Computed values

Within r2SCAN meta-GGA, MgGe28MoTe6Se24 [P1] is found to have an enthalpy of formation of -0.15 eV per atom.

Within r2SCAN+rVV10, LiInHf2S6 [I41/amd, no. 141] is found to have an enthalpy of formation of -1.51 eV per atom.

Within r2SCAN+rVV10, ordered BaGe1.5Si0.5 [Imm2, no. 44] is found to have an enthalpy of formation of -0.56 eV per atom.

LaAc3Fe2Ga2O12 [R32, no. 155] was studied in r2SCAN meta-GGA, where its enthalpy of formation equals -2.87 eV per atom.

SbSiSe [Pnna, no. 52] was studied in r2SCAN+rVV10, where its enthalpy of formation equals -0.21 eV per atom.

La2O3 (lanthana) [P63mc, no. 186] was studied in r2SCAN meta-GGA, where its enthalpy of formation equals -3.55 eV per atom. When La2O3 (P-3m1) is measured, the formation enthalpy is -1793 kJ/mol (298 K, combustion calorimetry).

CaInGaO4 [Pnma, no. 62] was studied in r2SCAN meta-GGA, where its enthalpy of formation equals -2.37 eV per atom.

Within HSEsol, Ag16Cd8RuSi7Se24S8 [Cm, no. 8] is found to have an enthalpy of formation of -0.44 eV per atom.